1. Ga4AlBP6 (space group P3m1, no. 156): r2SCAN volume 18.9 Å³/atom
2. Ba4Te3S (space group Pm-3m, no. 221): optB86b-vdW volume 40.3 Å³/atom
3. Hf6N2O (space group P-31m, no. 162), at 5 gigapascals: PBEsol volume 14.6 Å³/atom
4. Mg2ScCu3 (space group P4/mmm, no. 123): SG4 volume 15.7 Å³/atom
5. LuCuSi (space group P6_3mc, no. 186), under biaxial strain of +1% in the (0001) plane: PBEsol volume 16.8 Å³/atom; vs measured: unstrained LuCuSi (P63/mmc): volume 17.33 Å³/atom (diffraction)
6. ZnHOF (space group R3m, no. 160), relaxed from R3m: SevenNet-0 (machine-learned potential) volume 10.6 Å³/atom; vs measured: ZnHOF (Pnma): volume 9.38 Å³/atom (diffraction)
7. KLiZnS2 (space group I-4m2, no. 119): LDA volume 18.9 Å³/atom
8. Rb2IBrF2 (space group Cmcm, no. 63): HSE06 volume 29.6 Å³/atom
9. HfSTe (space group R-3m): rVV10 volume 27.2 Å³/atom
10. InGeScTe3 (space group C2): MACE-MPA-0 (machine-learned potential) (remark: doubtful: it relaxed to a cell whose proportions differ from the given one's by over 8%) volume 31.1 Å³/atom
11. HfPtS4 (space group C2/m): BEEF-vdW volume 22.8 Å³/atom
12. ZnBi2Te (space group R3m, no. 160): vdW-DF2 volume 39.7 Å³/atom
13. rhombohedral perovskite potassium metaniobate, under biaxial strain of +2.4% in the (11-20) plane: MS0 volume 13.7 Å³/atom; vs measured: unstrained KNbO3 (P4mm): volume 12.98 Å³/atom (diffraction)
14. Sr2Au2InAg (space group P1, no. 1): AM05 volume 24.9 Å³/atom
15. CaAgSb (space group P63mc): mBEEF volume 25.4 Å³/atom; vs measured: CaAgSb (Pnma): volume 24.75 Å³/atom (diffraction)
16. monoclinic niobium(IV) telluride (space group C2/m, no. 12): rev-vdW-DF2 volume 27.4 Å³/atom; vs measured: volume 26.20 Å³/atom (diffraction)
17. AlGe (space group Cm, no. 8): PET-MAD-S 1.6 (machine-learned potential) volume 20.7 Å³/atom
18. AgSnSb (space group F-43m, no. 216), uniaxially strained by +2.25% along [001]: PBEsol volume 25.6 Å³/atom
19. Mo3S5Te (space group P31m, no. 157): r2SCAN+rVV10 volume 19.9 Å³/atom
20. SrCaO2 (space group R-3m, no. 166), under biaxial strain of -3% in the (11-20) plane: PET-OMat-S (machine-learned potential) volume 15.2 Å³/atom
21. CsBe4P3 (space group P4/mmm): r2SCAN volume 17.1 Å³/atom
22. Sb2Se2Te (space group R-3m, no. 166), uniaxially strained by -3% along [0001]: LDA volume 26.8 Å³/atom; vs measured: unstrained Sb2Se2Te (R3m): volume 28.79 Å³/atom (diffraction)
23. W2GaC (space group P63/mmc), at 6 GPa: HSE12 volume 12.8 Å³/atom
24. WS3 (tungsten(VI) sulfide) (space group P6/mmm, no. 191): PET-MAD-S 1.6 (machine-learned potential) volume 27.1 Å³/atom
25. NaLi2BiBr6 (space group R-3), +1.5% biaxial strain in the (0001) plane: PBEsol volume 29.3 Å³/atom
26. LiSrCuF6 (space group P312), +2.25% uniaxial strain along [1-100]: HSE06 volume 13.4 Å³/atom
27. InGa5BAs7 (space group R3m, no. 160), uniaxially strained by -3% along [0001]: r2SCAN+rVV10 volume 21.7 Å³/atom
28. La2CoNiSe6 (space group R-3): r2SCAN+rVV10 volume 21.3 Å³/atom
29. Y6Zn3AlGa2 (space group Immm, no. 71), uniaxially strained by +3.6% along [001]: PET-OMat-S (machine-learned potential) volume 23.4 Å³/atom
30. Zr2TiAg (space group P42/mmc): PBEsol volume 19.2 Å³/atom
31. B2 MnPd (space group Pm-3m), +1.2% biaxial strain in the (001) plane: PBEsol (remark: not the ground state) volume 14.4 Å³/atom; vs measured: unstrained MnPd (Pm-3m): volume 15.63 Å³/atom (diffraction)
32. Si2Se3 (space group R-3m, no. 166): rVV10 volume 21.6 Å³/atom